{"formula": "GeNi", "sg": "P6₃/mmc", "xc": "BEEF-vdW", "frequency of the lowest Γ-point optical mode (negative values denote imaginary frequencies) [1/cm]": 158.7}
{"formula": "AlAsGa₃Sb₃", "sg": "Pmm2", "xc": "rSCAN", "remark": "doubtful: it includes the strain energy of another functional's geometry", "heat of formation [eV atom⁻¹]": -0.31}
{"formula": "GeSbSe₃", "sg": "R3̄", "case": "+1% uniaxial strain along [1-100], other dimensions held", "xc": "r²SCAN+D3(BJ)", "remark": "without LO-TO splitting", "maximum zone-center phonon frequency (no LO-TO splitting) [1/cm]": 322}
{"formula": "Cu3PtNi2", "sg": "P3m1", "xc": "r2SCAN", "frequency of the lowest Γ-point optical mode (negative values denote imaginary frequencies) [1/cm]": 49.22}
{"formula": "rhombohedral Sb", "sg": "R-3m", "case": "-1% biaxial strain in the (11-20) plane", "xc": "PBEsol", "mean atomic volume [Å³ per atom]": 29.5, "expt.": "unstrained Sb (R-3m): volume 30.20 Å³/atom (diffraction)"}
{"formula": "antiperovskite Mn3PtN", "sg": "Pm-3m", "xc": "r2SCAN", "remark": "not the ground state", "mean atomic volume [Å³ per atom]": 12.6, "expt.": "volume 12.53 Å³/atom (diffraction)"}
{"formula": "BaPb₂", "sg": "P3̄m1", "xc": "PBEsol", "remark": "without LO-TO splitting", "maximum zone-center phonon frequency (no LO-TO splitting) [1/cm]": 106}
{"formula": "Nb₃Pd", "sg": "Pm3̄n", "xc": "LDA", "bulk modulus B [GPa]": 216}
{"formula": "Ca3NP", "sg": "P63/mmc", "xc": "PBEsol", "frequency of the lowest Γ-point optical mode (negative values denote imaginary frequencies) [1/cm]": -35.29}
{"formula": "Ag₃SSe₃Ta", "sg": "R3m", "case": "-2.25% biaxial strain in the (0001) plane, other dimensions held", "xc": "r2SCAN", "total (electronic + ionic) dielectric constant": 5.4}
{"formula": "LaBiRuAlO6", "sg": "R3", "xc": "PBEsol+SOC", "D(E) averaged from about 0.2 eV below to about 0.2 eV above E_F [states/eV per atom]": 0.455, "highest spin moment of any atom [Bohr magnetons]": 0.694, "maximum absolute site-resolved orbital moment m_orb [Bohr magnetons]": 0.081}
{"formula": "AgBiCl₂S", "sg": "Cmcm", "xc": "PBEsol", "G_H [GPa]": 18.05, "VRH Young's modulus [GPa]": 48.11, "polycrystalline Poisson's ratio ν (Hill average)": 0.333, "longitudinal acoustic velocity (polycrystalline average) [km s⁻¹]": 3.464, "transverse sound velocity v_t of the polycrystalline aggregate [km s⁻¹]": 1.735}
{"formula": "Al₆GaP₇", "sg": "I4̄m2", "xc": "PBEsol", "remark": "without LO-TO splitting", "maximum zone-center phonon frequency (no LO-TO splitting) [1/cm]": 481}
{"formula": "Ag2Al5", "sg": "C2/m", "xc": "EAM (force field)", "mean atomic volume [Å³ per atom]": 16.7}
{"formula": "Hg₄PbSeTe₄", "sg": "R3m", "xc": "PET-OMAD-S (machine-learned potential)", "heat of formation [eV atom⁻¹]": -0.13}
{"formula": "N₅Nb₂Ta₂V", "sg": "P6̄m2", "xc": "HSE06", "D(E) averaged from about 0.2 eV below to about 0.2 eV above E_F [states/eV per atom]": 0.029}